[r2SCAN] hexagonal La₃Au₅Si₂ [P-6m2]: atomic volume = 23.2 Å3/atom
[r²SCAN+rVV10] monoclinic AgSi₃As₅ [P2₁/c]: atomic volume = 22.4 Å3/atom
[r²SCAN+rVV10] rhombohedral RhVS₃ [R-3]: atomic volume = 16.5 Å3/atom
[r²SCAN+rVV10] Ge2WO7 [P21/c]: atomic volume = 10.0 Å3/atom
[r2SCAN] orthorhombic LaHfNbO₅ [Cmc2₁]: atomic volume = 13.6 Å3/atom
[r2SCAN] triclinic Y₂ZnGeO₆ [P-1]: atomic volume = 12.3 Å3/atom
[r²SCAN+rVV10] cubic SrSn₃Se₄ [Pm-3m]: atomic volume = 27.8 Å3/atom
[r²SCAN+rVV10] Ti4CO2 [P-3m1]: atomic volume = 10.8 Å3/atom
[r2SCAN] hexagonal BaYO(BO₃) [P-62m]: atomic volume = 14.7 Å3/atom
[r2SCAN] trigonal LaV₂Cu₂ [P-3m1]: atomic volume = 18.2 Å3/atom
[r2SCAN] monoclinic AlTaO₄ [Cm], NSP calculation: atomic volume = 11.7 Å3/atom; vs experiment: AlTaO4 (C2/m): volume = 11.73 Å³/atom (diffraction)
[r²SCAN+rVV10] monoclinic Ni₃Ga₂Sb₄ [P2₁/m]: atomic volume = 18.8 Å3/atom
[r2SCAN] Ba3CaGeN4 [P-62c]: atomic volume = 23.7 Å3/atom
[r²SCAN+rVV10] orthorhombic Sc₂SnO₅ [Pbcn]: atomic volume = 12.2 Å3/atom
[r2SCAN] tetragonal ScNi₄Be₈ [I4/mmm]: atomic volume = 9.6 Å3/atom
[r2SCAN] trigonal BaBi₂O₆ [P-31m]: atomic volume = 17.5 Å3/atom